Simulation summary

[HSE06+D3] C10H8N2S2 in #14, at 4 gigapascals: atomic volume = 9 Å3/atom [observed: C10H8N2S2 (P21/c) at ambient pressure: volume = 10.94 Å³/atom (153 K, diffraction)]
[rVV10] CdNi2Br6 in #162: stiffness matrix element C44 = 4.68 GPa, maximum local spin moment = 1.414 μB, VRH Poisson's ratio = 0.315
[DFT (r2SCAN)] FeMn3Ni3 in #160, +0.8% [0001] uniaxial strain: mean transverse strain ε_trans = -0.155 %
[hybrid DFT (HSE06)] Au2In2Sb in #156 (remark: doubtful: it includes the strain energy of another functional's geometry): formation energy = 0.0 eV per atom
[DFT (r2SCAN)] Ta2Pt2AlIn in #115: formation energy = -0.6 eV per atom
[AM05] dimanganese boride in #70, [001], [100] shear strain component = +2.4%: density of states N(E) averaged over approximately E_F ± 0.4 eV = 0.971 states/eV per atom
[DFT (r2SCAN)] Hf5CrN6 in #12 (remark: not the ground state): magnetization M = 0.2 μB per atom
[r2SCAN+rVV10] Na2AlH5 in #123, +1.2% isotropic strain within the (110) plane: hole effective mass m_h* harmonically averaged over directions = 0.911 m_e, median of the energy distribution of optical transitions = 7.550 eV, elastic strain energy = 0.713 meV atom⁻¹, direction-averaged in-plane stress σ_ip (positive for tension) = 0.814 GPa
[rVV10] carbon dioxide-III in #64, biaxially strained by +2.25% in the (010) plane, cell otherwise fixed (remark: without LO-TO splitting): top zone-centre optical mode = 2291 cm⁻¹ [observed: CO2 (alpha-CO2 (cubic), Pa-3): highest zone-centre phonon = 2344 cm⁻¹ (film, 65 K, infrared transmission spectroscopy)]
[hybrid DFT (HSE06)] Li5HF4 in R-3m: formation energy = -2.5 eV per atom
[GLLB-SC] Pb3Sb2O8 in #12, +3% isotropic strain within the (001) plane: CBM effective mass = 0.45 m_e
[AM05] BiSF in P4/nmm: stiffness matrix element C33 = 164.9 GPa, stiffness matrix element C44 = 23.14 GPa, VRH Poisson's ratio = 0.338
[MS-B86bl] Ta7W in #166: density of states N(E) averaged over approximately E_F ± 0.2 eV = 1.124 states/eV per atom
[BEEF-vdW] niobium diarsenide in #12, +1.2% isotropic strain within the (001) plane: atomic volume = 19 Å3/atom [observed: unstrained NbAs2 (C2/m): volume = 18.01 Å³/atom (295 K, diffraction)]
[DFT (PBEsol)] Pb4S3Te in #12: atomic volume = 27 Å3/atom
[DFT (LDA)] Sc2TiZnN in #123: calculated VBM–CBM gap = 0.0 eV